Simulation summary

* MoSeTe (space group C2/m): HSE06 hybrid DFT calculated band-gap energy 0.00 eV
* MnMoAs2 (space group Pmn2_1), spins up-up-down-down: HSE06 hybrid DFT calculated band-gap energy 0.00 eV
* NaCl-type LuBi, -0.5% uniaxial strain along [001]: rev-vdW-DF2 calculated band-gap energy 0.00 eV; vs experimental value: unstrained LuBi (Fm-3m): band gap 0 eV (metallic, no gap)
* YCo3Ni2 (space group P6/mmm), spins parallel: r2SCAN meta-GGA calculated band-gap energy 0.00 eV
* NiAgPd2In2 (space group P3m1), +1% biaxial strain in the (11-20) plane: HSE06 hybrid DFT calculated band-gap energy 0.00 eV
* CaPdPO6 (space group P312), -2.4% biaxial strain in the (0001) plane: HISS calculated band-gap energy 0.00 eV
* GeSi3O8 (space group P2/m): DFT-LDA calculated band-gap energy 3.80 eV
* MoPd4 (space group I4/m): DFT-LDA calculated band-gap energy 0.00 eV
* ZrNbMo2Cr4C4 (space group I4mm), at 7.5 GPa: HSE06 hybrid DFT calculated band-gap energy 0.00 eV
* half-Heusler TiNiSn: HSE06 hybrid DFT calculated band-gap energy 0.63 eV
* Ac2La4O8IBr (space group I4/mmm): r2SCAN+rVV10 calculated band-gap energy 3.18 eV
* Y4HfZr3O14 (space group R-3m): PBE0@PBE calculated band-gap energy 5.44 eV